DFT results

BaSr3F4Cl4 (space group I4mm)
functional: SevenNet-l3i5+D3(BJ) (machine-learned potential)
G_Hill: 22.18 GPa
VRH-averaged elastic modulus E: 57.94 GPa
highest zone-center phonon frequency of the computed cell: 326.0 cm⁻¹
energy of mixing ΔE_mix (reference states: BaFCl and SrFCl, both in space group P4/nmm): 10.88 meV/atom
isotropic Poisson ratio (VRH): 0.306
longitudinal wave speed c_L in a polycrystal: 4.390 km s⁻¹

In4Ga2P3Sb3 (space group Pmm2)
functional: MACE-MPA-0 (machine-learned potential)
G_Hill: 23.09 GPa
VRH-averaged elastic modulus E: 60.48 GPa
isotropic Poisson ratio (VRH): 0.310
Vickers hardness H_V from an empirical formula: 3.486 GPa

Ag₃In₂BiO₆ (space group C2/m, #12)
functional: PBEsol
G_Hill: 27.18 GPa
VRH-averaged elastic modulus E: 75.54 GPa
highest zone-center phonon frequency of the computed cell: 576.0 cm⁻¹
isotropic Poisson ratio (VRH): 0.390
longitudinal wave speed c_L in a polycrystal: 4.454 km s⁻¹
transverse wave speed c_T in a polycrystalline solid: 1.895 km s⁻¹

FeCoNi (space group P3m1, #156)
functional: EAM (force field)
G_Hill: 42.26 GPa
VRH-averaged elastic modulus E: 116.0 GPa
C11: 268.4 GPa
C12: 111.7 GPa
C13: 74.38 GPa
C33: 308.6 GPa
experimental value: FeCoNi (Fm-3m): shear modulus 60 GPa (polycrystal), Young's modulus 162 GPa (polycrystal)

W₁₂TaMo (space group P-1, #2)
functional: PET-OMat-S (machine-learned potential)
G_Hill: 130.9 GPa
VRH-averaged elastic modulus E: 340.4 GPa
highest zone-center phonon frequency of the computed cell: 244.0 cm⁻¹
energy of mixing ΔE_mix (reference states: W₆Mo and W₆Ta, both in space group C2/m): -10.25 meV/atom
isotropic Poisson ratio (VRH): 0.300
longitudinal wave speed c_L in a polycrystal: 5.029 km s⁻¹

Rb₄F₂BrCl (space group P4/m, #83)
functional: SevenNet-0 (machine-learned potential)
G_Hill: 4.89 GPa
VRH-averaged elastic modulus E: 13.18 GPa
highest zone-center phonon frequency of the computed cell: 218.3 cm⁻¹

YScAl₄N₆ (space group Pm, #6)
functional: PET-MAD-S 1.6 (machine-learned potential)
G_Hill: 96.08 GPa
VRH-averaged elastic modulus E: 234.5 GPa
highest zone-center phonon frequency of the computed cell: 806.8 cm⁻¹
energy of mixing ΔE_mix (reference states: YSc₅N₆ and YAl₅N₆, both in space group P2/m): 78.76 meV/atom
isotropic Poisson ratio (VRH): 0.220
longitudinal wave speed c_L in a polycrystal: 7.897 km s⁻¹

Ga₂AlAs₃ (space group Pm, #6)
functional: PET-OMat-S (machine-learned potential)
G_Hill: 39.25 GPa
VRH-averaged elastic modulus E: 97.20 GPa
highest zone-center phonon frequency of the computed cell: 353.4 cm⁻¹
isotropic Poisson ratio (VRH): 0.238
Vickers hardness H_V from an empirical formula: 5.927 GPa
longitudinal wave speed c_L in a polycrystal: 5.002 km s⁻¹

CsRbNi2Cl6 (space group P-6m2)
functional: MACE-MPA-0+D3(BJ) (machine-learned potential)
G_Hill: 11.10 GPa
VRH-averaged elastic modulus E: 28.49 GPa
highest zone-center phonon frequency of the computed cell: 277.3 cm⁻¹
energy of mixing ΔE_mix (reference states: CsNiCl₃ and RbNiCl₃, both in space group P63/mmc): 1.814 meV/atom
isotropic Poisson ratio (VRH): 0.283
longitudinal wave speed c_L in a polycrystal: 3.232 km s⁻¹

ordered Ta₀.₅Nb₀.₅P (space group Pc, #7)
functional: PET-OMat-S (machine-learned potential)
G_Hill: 112.4 GPa
VRH-averaged elastic modulus E: 283.5 GPa
highest zone-center phonon frequency of the computed cell: 394.8 cm⁻¹
energy of mixing ΔE_mix (reference states: NbP and TaP, both in space group I41md): -0.147 meV/atom
isotropic Poisson ratio (VRH): 0.261
longitudinal wave speed c_L in a polycrystal: 6.321 km s⁻¹

Sc4In2Al3GaN10 (space group Cm)
functional: SevenNet-l3i5 (machine-learned potential)
G_Hill: 88.13 GPa
VRH-averaged elastic modulus E: 230.9 GPa
highest zone-center phonon frequency of the computed cell: 704.1 cm⁻¹
energy of mixing ΔE_mix (reference states: Sc₂InAl₂N₅ and Sc₂InGa₂N₅, both in space group R-3m): 2.749 meV/atom
isotropic Poisson ratio (VRH): 0.310
longitudinal wave speed c_L in a polycrystal: 7.698 km s⁻¹

FeCoPtNi (space group Pmm2)
functional: EAM (force field)
G_Hill: 51.23 GPa
VRH-averaged elastic modulus E: 140.5 GPa
isotropic Poisson ratio (VRH): 0.371
longitudinal wave speed c_L in a polycrystal: 4.370 km s⁻¹
transverse wave speed c_T in a polycrystalline solid: 1.977 km s⁻¹
Debye temperature Θ_D from the average sound velocity: 292.6 K

ordered InP₀.₂₅As₀.₇₅ (space group Amm2, #38)
functional: SevenNet-l3i5 (machine-learned potential)
G_Hill: 23.77 GPa
VRH-averaged elastic modulus E: 61.50 GPa
isotropic Poisson ratio (VRH): 0.293
Vickers hardness H_V from an empirical formula: 3.590 GPa
longitudinal wave speed c_L in a polycrystal: 3.977 km s⁻¹
transverse wave speed c_T in a polycrystalline solid: 2.150 km s⁻¹

indium(III) nitride (InN) (space group F-43m, #216)
functional: PET-OMat-S (machine-learned potential)
G_Hill: 55.28 GPa
VRH-averaged elastic modulus E: 143.7 GPa
C11: 162.4 GPa
C12: 98.50 GPa
C44: 79.76 GPa
isotropic Poisson ratio (VRH): 0.300

Li3InCo2O6 (space group C2/m)
functional: revPBE
G_Hill: 56.71 GPa
VRH-averaged elastic modulus E: 145.5 GPa
highest zone-center phonon frequency of the computed cell: 539.6 cm⁻¹
isotropic Poisson ratio (VRH): 0.283
longitudinal wave speed c_L in a polycrystal: 6.107 km s⁻¹
transverse wave speed c_T in a polycrystalline solid: 3.359 km s⁻¹

Si₅C₃SnGe (space group Cm, #8)
functional: PET-OMat-S (machine-learned potential)
G_Hill: 62.46 GPa
VRH-averaged elastic modulus E: 151.3 GPa
highest zone-center phonon frequency of the computed cell: 921.8 cm⁻¹
isotropic Poisson ratio (VRH): 0.211
longitudinal wave speed c_L in a polycrystal: 6.491 km s⁻¹
transverse wave speed c_T in a polycrystalline solid: 3.927 km s⁻¹

Cd2AsBr (space group R3m)
functional: PBE+D3(BJ)
remark: doubtful
G_Hill: 4.20 GPa
VRH-averaged elastic modulus E: 12.02 GPa
C11: 52.96 GPa
C12: 48.47 GPa
C13: 12.59 GPa
C33: 33.86 GPa

CuGa₂SiN₄ (space group P-6m2, #187)
functional: PET-OMAD-S (machine-learned potential)
G_Hill: 67.91 GPa
VRH-averaged elastic modulus E: 183.8 GPa
C11: 352.4 GPa
C12: 243.4 GPa
C13: 111.9 GPa
C33: 288.2 GPa

Al3NPAs (space group P3m1)
functional: PET-OMAD-S+D3(BJ) (machine-learned potential)
G_Hill: 37.22 GPa
VRH-averaged elastic modulus E: 99.09 GPa
C11: 138.1 GPa
C12: 71.78 GPa
C13: 65.08 GPa
C33: 212.5 GPa

TaNbN (space group P31m, #157)
functional: MACE-MPA-0 (machine-learned potential)
G_Hill: 98.81 GPa
VRH-averaged elastic modulus E: 265.1 GPa
C11: 426.1 GPa
C12: 206.8 GPa
C13: 217.1 GPa
C33: 379.5 GPa

GeSb2Se2Te2 (space group R3m)
functional: rVV10
G_Hill: 21.41 GPa
VRH-averaged elastic modulus E: 53.89 GPa
C11: 76.95 GPa
C12: 23.83 GPa
C13: 24.90 GPa

Y₃Sc₃FeP₂ (space group Amm2, #38)
functional: PET-OMat-S (machine-learned potential)
G_Hill: 34.22 GPa
VRH-averaged elastic modulus E: 87.83 GPa
highest zone-center phonon frequency of the computed cell: 262.2 cm⁻¹
isotropic Poisson ratio (VRH): 0.283
longitudinal wave speed c_L in a polycrystal: 4.991 km s⁻¹
transverse wave speed c_T in a polycrystalline solid: 2.744 km s⁻¹

BiSbSeTe₂ (space group P2/m, #10)
functional: PET-OMAD-S+D3(BJ) (machine-learned potential)
G_Hill: 20.89 GPa
VRH-averaged elastic modulus E: 54.34 GPa
isotropic Poisson ratio (VRH): 0.301

ordered Sn₀.₆₂₅Si₀.₃₇₅ (space group P-43m, #215)
functional: PET-OMAD-S (machine-learned potential)
G_Hill: 23.90 GPa
VRH-averaged elastic modulus E: 62.06 GPa
highest zone-center phonon frequency of the computed cell: 323.4 cm⁻¹
enthalpy of mixing ΔH_mix with respect to pure Fd-3m silicon and Fd-3m tin: 128.0 meV/atom

germanium (Ge)
functional: r2SCAN
G_Hill: 55.04 GPa
VRH-averaged elastic modulus E: 131.2 GPa
C11: 125.6 GPa
C12: 43.66 GPa
C44: 67.09 GPa
isotropic Poisson ratio (VRH): 0.192
experimental value: shear modulus 52 GPa (300 K), Young's modulus 131.9 GPa (298 K), C11 129.8 GPa (single crystal, 298 K), C12 47.9 GPa (single crystal, 293 K, ultrasonic), C44 67.08 GPa (single crystal, 300 K), Poisson's ratio 0.207 (isotropic average of measured elastic constants)

V₁₂CdHgGe₂ (space group Fm-3, #202)
functional: PET-OMAD-S (machine-learned potential)
G_Hill: 54.62 GPa
VRH-averaged elastic modulus E: 147.9 GPa
highest zone-center phonon frequency of the computed cell: 258.2 cm⁻¹
energy of mixing ΔE_mix (reference states: V₆HgGe and V₆CdGe, both in space group Pm-3): -0.259 meV/atom

WIrO₄ (space group Cmmm, #65)
functional: PET-MAD-S 1.6 (machine-learned potential)
G_Hill: 94.19 GPa
VRH-averaged elastic modulus E: 251.9 GPa

ScInO₃ (space group P-3m1, #164)
functional: MACE-MPA-0 (machine-learned potential)
G_Hill: 28.41 GPa
VRH-averaged elastic modulus E: 79.26 GPa
C11: 247.1 GPa
C12: 145.1 GPa
C13: 94.73 GPa
C33: 112.3 GPa

zinc-blende ZnS
functional: r2SCAN+D3(BJ)
G_Hill: 36.73 GPa
VRH-averaged elastic modulus E: 96.03 GPa
C11: 112.2 GPa
C12: 68.37 GPa
C44: 51.93 GPa
isotropic Poisson ratio (VRH): 0.307
experimental value: shear modulus 32.3 GPa (sphalerite), Young's modulus 75 GPa (zincblende), C11 104.6 GPa (zincblende, 300 K), C12 62.7 GPa (zinc blende), C44 44.6 GPa (cubic), Poisson's ratio 0.29 (sphalerite, CVD material)

Mg₂SiGeO₆ (space group Cm, #8)
functional: MACE-MPA-0 (machine-learned potential)
G_Hill: 71.94 GPa
VRH-averaged elastic modulus E: 179.6 GPa
highest zone-center phonon frequency of the computed cell: 967.3 cm⁻¹
energy of mixing ΔE_mix (reference states: MgGeO₃ and MgSiO₃, both in space group C2/m): 8.315 meV/atom
isotropic Poisson ratio (VRH): 0.248
longitudinal wave speed c_L in a polycrystal: 7.584 km s⁻¹

Au₂HgSiTe₄ (space group I-42m, #121)
functional: LDA
remark: doubtful
G_Hill: 16.95 GPa
VRH-averaged elastic modulus E: 46.52 GPa
C11: 74.57 GPa
C12: 54.80 GPa
C13: 54.54 GPa
C33: 69.71 GPa

Bi₂Sb₂Se₃Te₃ (space group Pm, #6)
functional: MACE-MPA-0+D3(BJ) (machine-learned potential)
G_Hill: 16.08 GPa
VRH-averaged elastic modulus E: 41.13 GPa
isotropic Poisson ratio (VRH): 0.279